Calculated properties

| compound | symmetry | system | theory | remark | result | experiment |
|---|---|---|---|---|---|---|
| SrTiO3 | #99 | - | PBEsol | doubtful | hole mass (harmonic mean over directions) 1.171 m_e | - |
| Co2Pt2NiAl5 | #38 | +1.2% uniaxial strain along [010] | MACE-MPA-0 (machine-learned potential) | - | volume 13.0 Å³/atom | - |
| TaRuCo2 | #123 | - | PBEsol | - | lowest optical phonon at the zone centre (negative if imaginary) 141.2 cm⁻¹ | - |
| Mg2SnS4 | #121 | +1.2% biaxial strain in the (100) plane | SevenNet-0 (machine-learned potential) | - | volume 26.0 Å³/atom | - |
| ordered Sn0.5Ge1.5Pb3 | #44 | - | PET-MAD-S 1.6 (machine-learned potential) | without LO-TO splitting | highest zone-center phonon frequency 205 cm-1 | - |
| GdBi2O4Cl | #123 | -3% biaxial strain in the (001) plane | AM05+U | - | largest spin moment on one atom 6.857 μB | - |
| Pb7S5Se2 | #12 | - | r2SCAN+rVV10 | - | formation energy -0.71 eV/atom | - |
| CdHgZn2S4 | #40 | - | Stillinger-Weber (force field) | - | shear modulus (Hill average) 30.50 GPa; Young's modulus (Hill average) 80.84 GPa; highest zone-centre vibration of the computed cell 450.8 cm⁻¹; energy relative to the I-4 order 7.461 meV/atom; Poisson's ratio (Hill average) 0.325; longitudinal speed of sound in a polycrystal 4.702 km/s | - |
| Y3Sc3Ta2O14 | #5 | - | r2SCAN | - | volume 12.5 Å³/atom | - |
| Pt5Cu2Al7 | #65 | - | AM05 | - | density of states within about 0.4 eV of the Fermi level 0.248 states/eV per atom | - |
| T′-La4Ni3O8 | - | at 2 GPa | PET-OMAD-S (machine-learned potential) | - | volume 13.1 Å³/atom | La4Ni3O8 (I4/mmm) at ambient pressure: volume 13.72 Å³/atom (diffraction) |
| Sr3Fe2SnSe9 | P-3m1 | - | PBEsol | - | density 5.484 g/cm³; mean distance to the nearest neighbour 2.599 Å; lattice constant a 7.114 Å; lattice constant c 8.318 Å; mean distance from the Se site to its 2 nearest neighbours 2.487 Å | - |